First-principles data

PBEsol+D3(BJ) predicts that CaLaAuSSe<sub>2</sub> (No. 63) has a theoretical E<sub>g</sub> of 1.11 eV. N12-SX gives Ge<sub>3</sub>SSe<sub>3</sub>Te<sub>2</sub> (No. 156) a theoretical E<sub>g</sub> of 0.00 eV. HSE12 predicts that NiAgSn2 (P21/m) (-3% uniaxial strain along [010]) has a theoretical E<sub>g</sub> of 0.00 eV. DFT-r2SCAN gives Ba<sub>2</sub>Pt<sub>4</sub>CuGe<sub>3</sub> (No. 115) a theoretical E<sub>g</sub> of 0.00 eV. B1WC gives Ga<sub>2</sub>AlAs<sub>2</sub>Sb (No. 156) a theoretical E<sub>g</sub> of 0.29 eV. DFT-r2SCAN gives Sr3Ga3Ge2TaO14 (P321) (+3% biaxial strain in the (0001) plane) a theoretical E<sub>g</sub> of 4.08 eV. HSE06+D3(BJ) predicts that CH<sub>3</sub>Cl<sub>3</sub>Sn (No. 62) (under 4 GPa pressure) has a theoretical E<sub>g</sub> of 4.92 eV. revM11 gives SnTeS<sub>4</sub> (No. 2) (+1% (100) biaxial strain, out-of-plane dimension fixed) a theoretical E<sub>g</sub> of 6.07 eV. DFT-HSE06 predicts that Li3CeSb2 (P-3m1) (+3.6% shear strain between [11-20] and [1-100]) has a theoretical E<sub>g</sub> of 0.24 eV. DFT-HSE06 predicts that Sn<sub>4</sub>PbTe<sub>5</sub> (No. 139) has a theoretical E<sub>g</sub> of 0.41 eV. DFT-HSE06 gives ordered In<sub>0.25</sub>Ga<sub>0.75</sub>Sb<sub>0.75</sub>As<sub>0.25</sub> (No. 160) a theoretical E<sub>g</sub> of 0.55 eV. DFT-HSE06 predicts that MnBiO<sub>3</sub> (No. 221) has a theoretical E<sub>g</sub> of 0.00 eV. Experiment gives MnBiO3 (monoclinic distorted perovskite, C2/c) a band gap of 0.9 eV (powder, soft X-ray emission and absorption). DFT (LDA) predicts that C<sub>19</sub>Cr<sub>2</sub>Fe<sub>3</sub>O<sub>19</sub>Sb<sub>2</sub> (No. 2) (uniaxial [010] strain of -1%) has a theoretical E<sub>g</sub> of 1.65 eV. DFT-HSE06 predicts that ordered Ge<sub>0.5</sub>Sn<sub>0.5</sub>TiC (No. 119) (in the unit cell of GeSi<sub>2</sub>C<sub>2</sub>Sn) has a theoretical E<sub>g</sub> of 0.00 eV. r²SCANh predicts that CsNa<sub>2</sub>AsO<sub>4</sub> (No. 121) has a theoretical E<sub>g</sub> of 4.94 eV. DFT (LDA) predicts that Ag<sub>3</sub>AsS<sub>4</sub> (No. 31) (biaxially strained by +1% in the (100) plane) has a theoretical E<sub>g</sub> of 0.40 eV.